Simulation summary

PET-OMat-S (machine-learned potential) predicts that indium(III) antimonide has a volume of 36.5 Å³/atom. In the lab, it shows a volume of 33.85 Å³/atom (diffraction).